Computed values

Ca3Ti2SnO9 in P4/mmm was studied in GGA-PBEsol, where its electron effective mass equals 0.59 mₑ.
Within DFT-LDA, ordered PbGe0.5Sn0.5 in P3m1, no. 156 (pressure: 3 GPa) is found to have a computed energy gap of 0.00 eV.
Pb2ZrTiO6 in I4mm was studied in MACE-MPA-0+D3(BJ) (machine-learned potential), where its ΔE_f equals -2.57 eV/atom.
Hf2S2TeSe in P3m1 was studied in optB88-vdW, where its computed energy gap equals 0.00 eV.
zinc indium selenide in Aem2, no. 39 ((001)-plane biaxial strain: -2.4%) was studied in SCAN, where its hole conductivity effective mass (directional harmonic mean) equals 0.267 mₑ.
Within GGA-PBE, a sheet of As4Se4BrClI2 (+2.25% uniaxial strain along a shortest lattice vector, other dimensions held) (remark: doubtful: the k-points may have missed a band edge, or a crossing of bands) is found to have an electron effective mass of 0.38 mₑ.
Within r²SCAN, Sc2AsPO8 in I-4m2, no. 119 (+1.5% biaxial strain parallel to (001), zero out-of-plane strain) is found to have an avg. NN distance r_NN of 1.716 Å, a minimum first-shell distance around Sc of 2.156 Å and a longest Sc–neighbour distance in the first coordination sphere of 2.331 Å.
Ti2NbAl5 in Pmm2, no. 25 was studied in GGA-PBE, where its density of electronic states g(E) within roughly 0.2 eV on either side of the Fermi level equals 0.481 states/eV per atom.
In2CuCl3 in P-3m1, no. 164 (lattice parameters set to Li2CuCl3 values) was studied in GGA-PBEsol, where its avg. NN distance r_NN equals 2.484 Å and its mean distance d_avg of the 6 nearest atoms from the In site equals 2.659 Å.
Ge5SiN8 in F-43m was studied in GLLB-SC, where its computed energy gap equals 3.78 eV.
Within TASK, PbZnSeTe in R3m is found to have an electron effective mass of 0.55 mₑ.
Within GGA-PBE, MgPd3 in Cmmm, no. 65 (uniaxial [001] strain of -3.6%) is found to have an axial stress under uniaxial loading (tensile positive) of -3.642 GPa.
BaSr2Sn3O9 in P4/mmm, no. 123 (+3% biaxial strain parallel to (001), zero out-of-plane strain) was studied in GGA-PBE, where its computed smallest direct gap equals 0.906 eV.
Within PBE+D3(BJ), In2SeS in P-3m1 (-3% biaxial strain in the (0001) plane) is found to have a strain along the (0001) plane normal of 1.919 %.
Within GGA-PBEsol, ordered Ge0.125Si0.875 in Cm, no. 8 is found to have a computed smallest direct gap of 0.763 eV.
Within PBE+D3(BJ), ordered W0.75Mo0.25Se2 in P-6m2, no. 187 is found to have an average volume per atom of 19.8 Å^3/atom.
L10 iron platinum ((001)-plane biaxial strain: -1.6%) was studied in r²SCAN, where its average volume per atom equals 13.7 Å^3/atom. When unstrained FePt (P4/mmm) is measured, the volume is 13.70 Å³/atom (diffraction).
ordered Sr0.5Ca0.5O in R-3m, no. 166 (uniaxial [0001] strain of +2.4%) was studied in DFT-LDA (remark: doubtful: the differences between the cells may be largely numerical noise or rounding), where its hole conductivity effective mass (directional harmonic mean) equals 0.828 mₑ.
ordered Sn0.5Ge0.5Se2 in I-4, no. 82 was studied in HSE06@PBE, where its computed smallest direct gap equals 2.186 eV.
Within PET-MAD-S 1.6 (machine-learned potential), CuAgB2H8 in P3m1, no. 156 is found to have a ΔE_f of 0.18 eV/atom.
Na2RbS3 in Amm2, no. 38 was studied in GGA-PBE, where its average volume per atom equals 27.7 Å^3/atom.
Ba2LaSbO6 in R-3, no. 148 was studied in r²SCAN, where its a-axis length equals 6.136 Å, its unit-cell edge length c equals 14.85 Å, its crystallographic density D_x equals 6.498 g cm⁻³, its avg. NN distance r_NN equals 2.192 Å, its minimum first-shell distance around La equals 2.362 Å and its longest La–neighbour distance in the first coordination sphere equals 2.362 Å.
lime (CaO) (pressure: 9 GPa) was studied in GW (G₀W₀@PBE), where its computed smallest direct gap equals 6.349 eV. Experiment gives CaO (NaCl structure, Fm-3m) at ambient pressure a smallest direct gap of 6.88 eV (2 K, at X).
Within MACE-MPA-0 (machine-learned potential), Fe2Co3Ni in P3m1, no. 156 is found to have an elastic constant C44 of 47.32 GPa.